Simulation summary

* Li7Ag2Ta15O44 in No. 146: r²SCANh computed energy band gap 1.59 eV
* Hg2TeSe in No. 160: r²SCAN+rVV10 shear modulus G 12 GPa, elastic modulus (E) 33 GPa
* chromium germanium tritelluride in No. 148: r²SCAN+rVV10 maximum on-site magnetic moment 3.20 μ_B, μ_0M_s 0.25 T, FM stabilisation energy against the most favourable competing order 2 meV per magnetic atom; vs experiment: ordered moment 3 μB (layered van der Waals crystal, ferromagnetic, single crystal, for Cr, 10 K, magnetization), saturation moment per atom 0.6 μB (layered van der Waals honeycomb, single crystal, 2 K, isothermal magnetization)
* Mg3Be6Ga8Al2N16 in No. 164: DFT (r2SCAN) crystallographic density Dx 4.65 g/cm^3, decomposition energy (negative if stable) 125 meV per atom, cohesive energy per atom 4.72 eV/atom
* Fe2Co3 in No. 139, (0 0 1)-oriented surface: DFT (r2SCAN) WF 4.00 eV
* LaZnAsTe in P3m1, neutral Te vacancy: r²SCAN+rVV10 total magnetic moment difference (cell with one vacancy minus perfect cell) 0.00 μ_B
* Sr2ZrTiO6 in No. 14: DFT (r2SCAN) shear modulus G 87 GPa, elastic modulus (E) 224 GPa
* Ni8P in Cmmm: DFT (LDA) shear modulus G 94 GPa, elastic modulus (E) 250 GPa
* Cu2BeSiTe4 in No. 121: DFT (r2SCAN) magnetization M 0.00 Bohr magnetons per atom
* TlCuZn14S16 in No. 115, (0 0 1)-oriented surface: DFT (r2SCAN) E_surf 0.75 J/m²
* Ga17Sn6SbO40 in No. 1: r²SCANh magnetization M 0.00 Bohr magnetons per atom
* ZnAl2SiP4 in I-42m: DFT (r2SCAN) shear modulus G 55 GPa, elastic modulus (E) 137 GPa